Calculated properties

Calculations on trigonal In₄N₂PSb (P3m1, no. 156) (biaxially strained by -2% in the (0001) plane) with GGA-PBEsol yield a volume of 21.2 Å³/atom.

With BEEF-vdW, we obtain for rock salt SnTe (Fm3̄m, no. 225) (uniaxially strained by +1% along [110]) a volume of 34.2 Å³/atom. Experiment gives unstrained SnTe (Fm-3m) a volume of 31.45 Å³/atom (diffraction).

With SOGGA, we obtain for RbCd4P2Bi (R-3m) a volume of 26.9 Å³/atom.

With DFT-LDA, we obtain for trigonal SnGe₆Si (P3m1, no. 156) (under 1.5 GPa) a volume of 22.3 Å³/atom.

With GGA-PBEsol, we obtain for tetragonal NbGe₂ (I4/mmm, no. 139) a volume of 16.0 Å³/atom.

Calculations on rhombohedral Ba₂AgCu (R3m, no. 160) with AM05 yield a volume of 35.6 Å³/atom.

Calculations on tetragonal Sr₄SbBiO (I4mm, no. 107) with MACE-MPA-0+D3(BJ) (machine-learned potential) yield a volume of 30.3 Å³/atom.

Calculations on triclinic ZnTiO₃ (P1̄, no. 2) (biaxially strained by -1% in the (001) plane) with r2SCAN meta-GGA yield a volume of 14.0 Å³/atom.

With optPBE-vdW, we obtain for trigonal ZrTi₄NbN₆ (P3m1, no. 156) a volume of 10.3 Å³/atom.

Calculations on TiSnPtS6 (R3) (at 6 GPa) with DFT-LDA yield a volume of 17.2 Å³/atom.

With rev-vdW-DF2, we obtain for tetragonal Ni₄GeSi (P4/mmm, no. 123) a volume of 12.9 Å³/atom.

Calculations on monoclinic SrCaY₂Au₄Zn₄ (C2/m, no. 12) with r2SCAN meta-GGA yield a volume of 22.2 Å³/atom.

With rev-vdW-DF2, we obtain for monoclinic BaSrPb₄Te₆ (C2/m, no. 12) (uniaxially strained by -3.6% along [010]) a volume of 37.1 Å³/atom.

With HSE06 hybrid DFT, we obtain for monoclinic Hg₂ZnSe₃ (Cm, no. 8) a volume of 27.3 Å³/atom.

With HSE06 hybrid DFT, we obtain for orthorhombic Ag₂GeS₂Te (Cmc2₁, no. 36) a volume of 25.5 Å³/atom.

Calculations on TaNbWRu (P4mm) with GGA-PBEsol yield a volume of 16.0 Å³/atom.

With MS-B86bl, we obtain for tetragonal Pd₇In (I4/mmm, no. 139) a volume of 15.3 Å³/atom.

With HISS, we obtain for orthorhombic TaW₂Mo (Immm, no. 71) (under 16 GPa) a volume of 15.3 Å³/atom.

With HSEsol, we obtain for rhombohedral Ta₂V₃Mn (R3̄m, no. 166) a volume of 14.0 Å³/atom.

With HSE06 hybrid DFT, we obtain for orthorhombic Hf₃MoIr₂ (Cmmm, no. 65) a volume of 17.4 Å³/atom.

Calculations on rhombohedral Sr₂AsI (R3̄m, no. 166) (uniaxially strained by +1.5% along [11̄00]) with HSE06 hybrid DFT yield a volume of 36.6 Å³/atom.

Calculations on orthorhombic Ta₂NbCN₂ (Imm2, no. 44) with GGA-PBEsol yield a volume of 11.5 Å³/atom.

With SevenNet-l3i5 (machine-learned potential), we obtain for tetragonal V₃Cr (P4/mmm, no. 123) a volume of 12.9 Å³/atom.

Calculations on trigonal Cd₂Be₂STe₃ (P3m1, no. 156) with SCAN yield a volume of 26.2 Å³/atom.

With r2SCAN meta-GGA, we obtain for trigonal Cd₂Hg₃Zn₃S₈ (P3m1, no. 156) a volume of 23.3 Å³/atom.

Calculations on tetragonal BSi₂Bi (I4̄2d, no. 122) with r2SCAN meta-GGA yield a volume of 19.4 Å³/atom.

With DFT-LDA, we obtain for ScB3N4 (Pm) a volume of 7.9 Å³/atom.

Calculations on tetragonal LaHf₂Zn (P4/mmm, no. 123) with r2SCAN+D3(BJ)-ATM yield a volume of 22.3 Å³/atom.

With HSE06 hybrid DFT, we obtain for alpha-TiCr₂ (uniaxially strained by -0.5% along [111]) a volume of 12.9 Å³/atom. As measured, unstrained TiCr2 (P63/mmc) has a volume of 14.05 Å³/atom (diffraction).

With r2SCAN meta-GGA, we obtain for rhombohedral Ga₃B₄As₇ (R3m, no. 160) a volume of 17.4 Å³/atom.

With PET-OMat-S (machine-learned potential), we obtain for tetragonal YV₂Ga₂ (I4/mmm, no. 139) a volume of 17.8 Å³/atom.

With HISS, we obtain for rhombohedral Ca₂AgPt₃ (R3̄m, no. 166) a volume of 19.4 Å³/atom.